Computed values

Experiment gives FeSe2 (Pnnm) a formation enthalpy of -108.7 kJ/mol (powder, 298.15 K, assessed thermochemical data). According to revPBE+D3, ferroselite (iron diselenide) has a heat of formation of -0.48 eV/atom.